Calculated properties

With PBEsol, we obtain for a (100)-oriented surface of orthorhombic CuCN₂ (space group Cmcm) (thickness t = 4.5 Å) a γ_surf of 0.55 J/m².
With HSE06, we obtain for cubic Cs₃TeO₄F (space group P4̄3m) a theoretical band gap of 5.11 eV.
With r²SCAN+rVV10, we obtain for monoclinic Sn₅O₆ (space group P2₁/c) a lattice parameter along the a axis of 13.53 angstrom, a b-axis length of 4.842 angstrom and a unit-cell edge length c of 5.769 angstrom.
Calculations on La3Pd4 (space group R-3) with vdW-DF2 yield a density of states within about 0.4 eV of the Fermi energy of 0.619 states/eV per atom.
Calculations on a Pb-for-Lu substitution (7-fold site) in orthorhombic TaLu₃O₇ (space group C222₁) (1 of 12 replaced) with vdW-DF-cx (remark: doubtful: it includes the strain energy of another functional's geometry) yield a substitutional energy of 7.52 eV.
With DSH, we obtain for a Pt-for-Si substitution in orthorhombic MgSiN₂ (1 of 8 replaced) (remark: doubtful) a theoretical largest energy gap near the Fermi level of 2.746 eV. Measurements on undoped MgSiN2 (wurtzite-type superstructure, orthorhombic, Pna21) find a band gap of 5.6 eV (powder, X-ray absorption and emission spectroscopy).
Calculations on a neutral Lu vacancy in LuNbN2 (space group P63/mmc) (32-atom cell, from the pure elements) with HSE06 (remark: doubtful: it includes the strain energy of another functional's geometry) yield a ΔE_f of 5.12 eV.
Calculations on Zr substituting for Ca in CaWO4 (space group C2/c) (1 in 4) with r²SCAN (remark: doubtful) yield a substitutional energy of 2.11 eV.
Calculations on SmTl (space group Pm-3m) with HSE06 yield a density of states within about 0.2 eV of the Fermi energy of 2.833 states/eV per atom, a spin polarisation of the electronic states near the Fermi level of 83.37 % and a maximum site-projected spin moment of 5.744 Bohr magnetons.
Calculations on Ba4Mg4Al3Ga (space group I4mm) with PET-OMAD-S (machine-learned potential) yield a B_0 of 24 GPa.
Calculations on Sr2Ni2As2N (space group C2/m) with HSEsol yield a theoretical band gap of 0.00 eV.
Calculations on neutral interstitial H in rhombohedral In₂LaKCl₆ (space group R3) (30-atom supercell, referenced to the pure elements) with HSE06 yield a ΔE_f of 1.64 eV.
With HSE12s, we obtain for orthorhombic CsIO₃ (space group Pmn2₁) a theoretical minimum direct band gap of 4.578 eV. When CsIO3 (R3m) is measured, the band gap is 4.2 eV (powder).
With MACE-MPA-0 (machine-learned potential), we obtain for a Fe-for-Co substitution (next to 8 Al) in orthorhombic Al₃Co₄Ge (space group Pmmm) (1 of 16 replaced) a substitutional energy of 0.28 eV.
With r²SCAN, we obtain for an As-for-Ge substitution (next to 2 Ge, 3 Si, 3 Ti and 2 Zr) in monoclinic Ti₃ZrGe₃Si₅ (space group P2) (1 of 9 replaced) a substitutional energy of -0.52 eV.
With PBEsol, we obtain for orthorhombic In₂CrSe₂S₂ (space group Imma) an average nearest-neighbor distance around S (CN = 4) of 2.557 angstrom.
With rVV10, we obtain for a neutral S vacancy (site 2 of 4) in monoclinic MnS₂ (space group Pm) (cell size N_atoms = 24) a density of states within about 0.4 eV of the Fermi energy of 0.296 states/eV per atom and a spin polarisation of the electronic states near the Fermi level of -2.16 %.
With r²SCAN, we obtain for a neutral Li interstitial in NaLa2IrO6 (space group P21/c) (40-atom cell) a net spin magnetisation per cell of 7 Bohr magnetons and a maximum site-projected spin moment of 0.928 Bohr magnetons.
Calculations on a Rh-for-Pt substitution in L10 PtCo (space group P4/mmm) (1 of 16 replaced) with PET-OMat-S (machine-learned potential) yield a substitutional energy of 0.26 eV.
Calculations on the (110) surface of W2PtPd3 (space group Pmm2) (6.8 Å film) with r²SCAN yield an average nearest-neighbor distance of 2.664 angstrom, a distance between the top and bottom atomic planes of the slab of 4.649 angstrom and a closest atom–atom distance of 2.612 angstrom.
Calculations on a (100)-oriented surface of orthorhombic Ga₂RuCa (space group Pnma) (thickness t = 7.3 Å) with PBEsol yield a workfunction of 4.09 eV.
Calculations on a (101̄1)-oriented surface of D019 SnTi₃ (thickness t = 6.9 Å) with HSE06 yield a density of states within about 0.2 eV of the Fermi energy of 0.680 states/eV per atom.
Calculations on monoclinic VNb₃O₁₀ (space group Pm) with rev-vdW-DF2 yield a volume per atom of 12.5 Å3/atom.
With r²SCAN, we obtain for a Cd-for-Mg substitution in tetragonal ZnRhMg (space group I4mm) (1 of 9 replaced) a lattice parameter along the a axis of 3.124 angstrom, a unit-cell edge length c of 9.223 angstrom, an avg. dopant–NN distance (14 neighbors) of 2.922 angstrom and a relative change in volume per atom of 0.690 %.